Calculated properties

hexagonal SrO (space group P63/mmc, #194) / r²SCAN, of the electrons alone, at long wavelengths / optical index n: 1.890 / Δn: 0.018 [lab value: SrO (Fm-3m): refractive index 1.802 (extrapolated to infinite wavelength)]
monoclinic CsCdAsO4 (space group Cc, #9) / r²SCAN, of the electrons alone, at long wavelengths / optical index n: 1.690 / Δn: 0.029
monoclinic SmZrF7 (space group P21/c, #14) / r²SCAN, of the electrons alone, at long wavelengths / optical index n: 1.499 / Δn: 0.009
cubic Cs3LuF6 (space group Fm-3m, #225) / r²SCAN, of the electrons alone, at long wavelengths / optical index n: 1.465 / Δn: 0.000
BaSr2TiO5 (space group Immm) / r²SCAN, of the electrons alone, at long wavelengths / optical index n: 2.073 / Δn: 0.075
rutile GeO2 (space group P42/mnm) / r²SCAN, of the electrons alone, at long wavelengths / optical index n: 2.002 / Δn: 0.081 [lab value: refractive index 2.05 (tetragonal, rutile); GeO2 (hexagonal, P3121): size of the birefringence 0.04]
tetragonal Li2MgTiO4 (space group I-4m2, #119) / r²SCAN, of the electrons alone, at long wavelengths / optical index n: 2.106 / Δn: 0.013
LuPO4 (space group I41/a) / r²SCAN, of the electrons alone, at long wavelengths / optical index n: 1.860 / Δn: 0.020 [lab value: LuPO4 (I41/amd): refractive index 1.855 (at 589 nm, along c)]
tetragonal Rb2Li2ZrTe4 (space group P42/mcm, #132) / r²SCAN, of the electrons alone, at long wavelengths / optical index n: 2.081 / Δn: 0.026
trigonal LaZrTaO6 (space group P321, #150) / r²SCAN, of the electrons alone, at long wavelengths / optical index n: 2.100 / Δn: 0.013
tetragonal SrAc2O4 (space group I-42d, #122) / r²SCAN, of the electrons alone, at long wavelengths / optical index n: 2.076 / Δn: 0.005
orthorhombic WMo4As2Se8 (space group Imm2, #44) / r²SCAN, of the electrons alone, at long wavelengths / optical index n: 3.494 / Δn: 1.443
tetragonal LiBF4 (space group I41/amd, #141) / PBEsol, of the electrons alone / optical index n: 1.389 / Δn: 0.012
orthorhombic V2O5 (space group Imm2, #44) / r²SCAN, of the electrons alone, at long wavelengths / optical index n: 2.385 / Δn: 0.396 [lab value: V2O5 (Pmmn): refractive index 2.42]
PbFCl-type BaBrF / r²SCAN, of the electrons alone, at long wavelengths / optical index n: 1.750 / Δn: 0.021 [lab value: refractive index 1.724 (powder, at 589 nm, along c, grain immersion in white light)]
hexagonal CaAl2O4 / r²SCAN, of the electrons alone, at long wavelengths / optical index n: 1.666 / Δn: 0.015 [lab value: CaAl2O4 (P21/c): refractive index 1.643 (at 589 nm, single value), size of the birefringence 0.02 (single crystal, at 589 nm)]
rhombohedral RbBiHf2O6 (space group R3, #146) / r²SCAN, of the electrons alone, at long wavelengths / optical index n: 2.120 / Δn: 0.105
tetragonal KAuS2 (space group P4/mbm, #127) / r²SCAN, of the electrons alone / optical index n: 2.446
BiScO3 (space group R3m) / r²SCAN, of the electrons alone, at long wavelengths / optical index n: 2.187 / Δn: 0.074
trigonal Sr2ClF3 (space group P-3m1, #164) / r²SCAN, of the electrons alone, at long wavelengths / optical index n: 1.597 / Δn: 0.016
trigonal Li3BiBr3Cl3 (space group P31m, #157) / r²SCAN, of the electrons alone / optical index n: 1.798 / Δn: 0.026
famatinite-type InGa3P4 / r²SCAN, of the electrons alone, at long wavelengths / optical index n: 3.087 / Δn: 0.006
tetragonal Cs2HgF4 (space group I4/mmm, #139) / r²SCAN, of the electrons alone, at long wavelengths / optical index n: 1.599 / Δn: 0.025
monoclinic BeGa2O4 (space group P21/m, #11) / r²SCAN, of the electrons alone, at long wavelengths / optical index n: 1.774 / Δn: 0.016